Simulation summary

In experiments on unstrained ZnV2O6 (C2/m), the band gap is 2.09 eV (powder, diffuse reflectance). Within DFT-PBEsol, brannerite-type ZnV2O6 in C2/m, No. 12 (-2% uniaxial strain along [001]) is found to have a calculated band gap E_g of 2.08 eV.

Within DFT-r2SCAN, Sr2ZrPt3Sb4 in P-4m2 (-2.4% biaxial strain in the (001) plane) (remark: doubtful) is found to have an elastic strain energy of 8.966 meV/atom.

Bi1 In4 in P-3m1, No. 164 was studied in PET-OMAD-S (machine-learned potential), where its bulk elastic modulus equals 43 GPa.

Within MACE-MPA-0 (machine-learned potential), Mn1 P2 Pt1 Y1 in I-4m2, No. 119 (remark: without LO-TO splitting) is found to have a maximum zone-center phonon frequency (no LO-TO splitting) of 295 cm^-1.

CmSi2 in I4_1/amd, No. 141 was studied in DFT-HSE06 (remark: doubtful: it relaxed to a cell whose proportions differ from the given one's by over 8%), where its density of states within about 0.2 eV of the Fermi energy equals 0.351 states/eV per atom, its spin polarization near E_F equals -2.16 % and its largest local spin magnetic moment μ_spin equals 6.848 Bohr magnetons.

Ni1 Os1 Pt1 Rh1 in Pmmm, No. 47 (+2.4% biaxial strain in the (010) plane) was studied in DFT-PBEsol, where its V/N equals 13.6 Å3/atom.

Within OFR2, Ca1 Fe1 Mg1 O6 Sr1 in F-43m, No. 216 is found to have a formation energy from the elements of -1.86 eV/atom.

Within MS0, TiMnFe4 in F-43m (+2.25% shear strain between [001] and [110]) (remark: doubtful) is found to have a density of states within about 0.2 eV of the Fermi energy of 0.532 states/eV per atom, a spin polarization near E_F of 10.25 % and a largest local spin magnetic moment μ_spin of 3.613 Bohr magnetons.